Simulation summary

1. ZrBr$_2$I$_2$ (C2/c): r2SCAN0 theoretical band gap 4.14 eV
2. Ba$_2$ThCu$_2$Se$_5$ (010) surface (C2/m), 6.3 Å thin film: HSEsol theoretical band gap 1.03 eV
3. Al$_3$B$_5$N$_5$P$_3$ (Cm), atomically thin sheet, 1L nanosheet: HSEsol theoretical band gap 1.57 eV
4. TeOS (P2$_1$/m): HSE06+D3 theoretical band gap 2.51 eV
5. BaAgSF (100) surface (P4/nmm), 16.8 Å thin film: HISS theoretical band gap 2.78 eV
6. thallium aluminum molybdate (TlAlMo$_2$O$_8$) (P$\bar{3}$m1): hybrid DFT (HSE06) theoretical band gap 5.26 eV
7. Hf$_2$Au$_2$In (P4$_2$/mnm): r2SCAN+rVV10+SOC theoretical band gap 0.00 eV
8. Ti$_2$AgAl$_3$ (P3m1): hybrid DFT (HSE06) theoretical band gap 0.00 eV
9. RhCu3Ga3 (P63/m), (0001) surface, 10.3 Å film: HISS theoretical band gap 0.00 eV
10. barium thioaluminate (BaAl$_2$S$_4$) (I422), (100) facet, 7.7 Å thin film: HSEsol+SOC theoretical band gap 4.46 eV; vs lab value: bulk BaAl2S4 (cubic, Pa-3): band gap 4.1 eV
11. cuprous oxide (Cu$_2$O) (Pn$\bar{3}$m), (311) facet, 6.4 Å thin film: r2SCAN+D4 theoretical band gap 0.75 eV; vs lab value: bulk Cu2O (Pn-3m): band gap 2.2 eV (0 K)
12. PtTa$_2$Te$_6$ (P$\bar{1}$): rev-vdW-DF2 theoretical band gap 0.00 eV
13. cesium hexachlorostannate (Cs$_2$SnCl$_6$) (P$\bar{3}$m1), (10$\bar{1}$0) facet, 18.7 Å thin film: HISS theoretical band gap 4.85 eV; vs lab value: bulk Cs2SnCl6 (Fm-3m): optical gap 4.66 eV (diffuse reflectance)
14. La$_2$RhSn$_4$ (Amm2): r2SCAN+SOC theoretical band gap 0.00 eV
15. SrPbSe2 (P4/mmm), (110) surface, 12.3 Å film: HISS+SOC theoretical band gap 1.16 eV
16. Y$_3$AsS$_2$ (P$\bar{3}$m1): HSE12 theoretical band gap 0.00 eV
17. Fe$_2$Co$_3$Ni$_2$ (100) surface (C2/m), 7.7 Å thin film: hybrid DFT (HSE06) theoretical band gap 0.00 eV
18. SrPd$_2$Si$_2$, (100) thin film, thickness: approx. 8 Å: DFT (PBEsol) theoretical band gap 0.00 eV
19. BaAg$_2$GaGe (100) surface (P4/nmm), 9.1 Å thin film: PBEsol+D3(BJ) theoretical band gap 0.00 eV
20. RbHgSbSe$_3$ (P2$_1$/c): HISS theoretical band gap 2.13 eV; vs lab value: band gap 1.7 eV (powder, diffuse reflectance)
21. Sn$_3$AsTe$_2$ (001) surface (C2/m), 6.6 Å thin film: HISS+SOC theoretical band gap 0.00 eV
22. BaFeSi$_3$ (100) surface (I4mm), 8.5 Å thin film: hybrid DFT (HSE06) theoretical band gap 0.00 eV
23. Fe2P-type Pt$_2$Ge: hybrid DFT (HSE06) theoretical band gap 0.00 eV
24. HfFeIrGa (110) surface (F$\bar{4}$3m), 8.7 Å thin film: hybrid DFT (HSE06) theoretical band gap 0.00 eV
25. MnAu$_3$, (100) thin film, about 8 Å thick, with silver in place of the outermost gold: HSE12s theoretical band gap 0.00 eV
26. SrCa2Te3 (Immm), (010) surface, 16.1 Å film: DFT-LDA theoretical band gap 1.60 eV
27. Zr$_2$N$_2$O (101) surface (I4/mmm), 11.3 Å thin film: DFT-LDA theoretical band gap 1.90 eV
28. CsPdBr$_3$ (010) surface (C2/m), 10.7 Å thin film: hybrid DFT (HSE06) theoretical band gap 2.90 eV
29. VW$_2$GeSi$_5$ (110) surface (I4mm), 6.8 Å thin film: DFT (PBEsol) theoretical band gap 0.00 eV
30. Y$_2$Sb, (001) thin film, about 8 Å thick, with scandium in place of the outermost yttrium: hybrid DFT (HSE06) theoretical band gap 0.00 eV
31. Zn$_2$AlNO$_2$ (100) surface (Cmc2$_1$), 14.2 Å thin film: r2SCAN+D3(BJ)-ATM theoretical band gap 2.40 eV
32. Ta5W4Al (P4/mmm), (101) surface, 9.6 Å film: DFT (PBEsol) theoretical band gap 0.00 eV